Simulation summary

TaBiSe4 (I4_1/amd, #141) / PET-MAD-S 1.6 (machine-learned potential) / formation energy from the elements -0.45 eV/atom
Ni4SiGe3 (Pm, #6), +2.4% [001]/[100] shear strain / LDA / N(E) within ~0.2 eV of EF 0.284 states/eV per atom / strain energy per atom 3.000 meV per atom / stress in shear 3.167 GPa
Te (C2/m, #12), pressurized to 2 GPa / PBEsol / lattice parameter along the a axis 6.481 angstrom / lattice parameter b 4.749 angstrom / cell length c 5.661 angstrom / volumetric mass density 7.409 g/cm3 / mean NN distance 3.106 angstrom / smallest first-neighbour distance of tellurium 3.106 angstrom [expt.: Te (rhombic) at ambient pressure: density = 6.24 g/cm³ (293 K)]
nitratine (NaNO3) (R-3c, #167) / PBE / CBM effective mass 2.46 m_e
Bi2Sn3 (Pn-3m, #224), pressurized to 0.5 GPa / LDA (remark: doubtful: the k-mesh, or the interpolation on it, may be too coarse) / N(E) within ~0.2 eV of EF 0.312 states/eV per atom
CrCTe (Pmn21), -1% biaxial strain in the (010) plane / LDA / N(E) within ~0.2 eV of EF 0.372 states/eV per atom / degree of spin polarisation around EF 62.49 % / largest local magnetic moment (spin contribution) 2.545 Bohr magnetons
GaAl2N3 (Cm), +2.4% biaxial strain in the (001) plane / CHGNet 0.3.0 (machine-learned potential) / strain energy per atom 9.813 meV per atom / mean in-plane normal stress in the tension-positive convention 5.777 GPa
InSe, 2D sheet, ε_biax = -0.5% in plane / PBE / mean NN distance 2.670 angstrom / thickness excluding van der Waals radii 5.396 angstrom / smallest first-neighbour distance of selenium 2.670 angstrom / d_max from Se to its first coordination shell 2.670 angstrom
Hf2SnN4 (Imma, #74) / LDA / CBM effective mass 0.30 m_e
W2Ta2CN (P2/m, #10), uniaxial strain ε = -1.5% along [100] / r2SCAN / N(E) within ~0.2 eV of EF 0.412 states/eV per atom / strain energy per atom 2.638 meV per atom / uniaxial stress (tension positive) -4.486 GPa
MoW3S6Se2 (Imm2, #44) / PET-MAD-S 1.6+D3(BJ) (machine-learned potential) / softest optical mode frequency at q = 0 (negative if unstable) 15.35 cm⁻¹
AgNi2Mn3P3 (Amm2, #38), under biaxial strain of +1.6% in the (001) plane, other dimensions fixed / MACE-MPA-0 (machine-learned potential) / strain energy per atom 4.025 meV per atom / mean in-plane normal stress in the tension-positive convention 3.019 GPa
α-AlF3, +1% isotropic strain within the (0001) plane / PBEsol / average volume per atom 11.4 Å^3/atom [expt.: unstrained AlF3 (R-3c): volume = 10.92 Å³/atom (diffraction)]
Li4TaBiNb2O12 (R3), +3% uniaxial strain along [0001] / rev-vdW-DF2 / calculated band gap Eg 1.81 eV
AlGa2InO6 (R3, #146), [1-100] axis strained by +1%, remaining dimensions unchanged / r2SCAN / calculated Eg (direct) 3.498 eV
Ga9Co3Sm2 (Cmcm, #63) / PBE / average volume per atom 16.2 Å^3/atom